DFT results

1. Hf$_{3}$VO$_{8}$ (No. 38): DFT (LDA) formation energy -3.57 eV atom⁻¹
2. ordered PtS$_{0.5}$Se$_{0.5}$Te (No. 6): rev-vdW-DF2 cell length a 4.979 Å, cell parameter along the b axis 3.902 Å, unit-cell edge length c 6.756 Å, density 9.568 g/cm3, mean nearest-neighbour (NN) spacing 2.571 Å, conventional-cell β 90.16 deg
3. Ta5Cr3Al2C6 (P3m1), +1.5% biaxial strain in the (0001) plane: DFT-PBE mean atomic volume 12.2 Å3/atom
4. VSe$_{2}$ (No. 164): PBE+D3(BJ) (remark: doubtful) largest on-site spin moment 0.351 μB
5. Zr$_{3}$SSe$_{5}$, 2D sheet, on the lattice of Pt3SSe5: DFT-HSE06 CBM depth below vacuum 4.99 eV
6. alpha-Sn: SevenNet-0 (machine-learned potential) bulk modulus K 37 GPa [expt.: bulk modulus = 43 GPa (diamond cubic (alpha))]
7. Ti$_{2}$IrCo$_{2}$Al (No. 38), +1.5% biaxial strain in the (100) plane: DFT-r2SCAN near-Fermi-level density of states (DOS, window half-width ≈ 0.2 eV) 0.640 states/eV per atom
8. ordered W$_{0.5}$Mo$_{0.5}$Se$_{0.25}$Te$_{1.75}$ (No. 156): optB88-vdW electron effective mass m* 0.53 m_0